Computed values

| Formula | Space group | System | Theory | Result | experiment |
|---|---|---|---|---|---|
| Al2AsSb | P-4m2 | +2% biaxial strain in the (001) plane, other dimensions held | HSE06 | calculated Eg (direct) 1.314 eV | - |
| SrAl2PbO6 | P4/mmm | - | r²SCAN | enthalpy of formation -2.47 eV atom⁻¹ | - |
| 1T-titanium diselenide | - | (0001) biaxial strain, ε = +2% | PBE+D3(BJ) | mean atomic volume 21.1 Å^3/atom | unstrained TiSe2 (P-3m1): volume 21.80 Å³/atom (diffraction) |
| In3Ag5O4 (indium silver oxide) | No. 12 | - | PBEsol | ρ 7.139 g/cm³; nearest-neighbor distance averaged over all atoms 2.131 Å; a-axis length 10.60 Å; unit cell dimension b 6.158 Å; lattice constant c 8.094 Å; β (conventional cell) 123.4 deg | - |
| Pb3ZrTi2O9 (lead zirconium titanium oxide) | No. 25 | (010) biaxial strain, ε = +1% | vdW-DF-C09 | reciprocal of the direction-averaged inverse hole effective mass 0.484 m_e; E(ε) − E(0) 1.675 meV atom⁻¹; ⟨σ∥⟩ (tension positive) 2.035 GPa | - |
| W2CoPtP2 (tungsten cobalt platinum phosphide) | No. 31 | -1.5% (001) biaxial strain, out-of-plane dimension fixed | PBE | nearest-neighbor distance averaged over all atoms 2.249 Å; d_min(Co–first shell) 2.163 Å; longest center-to-vertex distance in the Co coordination polyhedron 2.177 Å | - |
| HfMoSi (hafnium molybdenum silicide) | No. 62 | (001) biaxial strain, ε = +4.5% | PBEsol | E(ε) − E(0) 70.49 meV atom⁻¹; ⟨σ∥⟩ (tension positive) 14.49 GPa | - |
| MgZn5O6 | P3m1 | -2% biaxial strain in the (0001) plane | PBE | calculated bandgap energy 1.20 eV | - |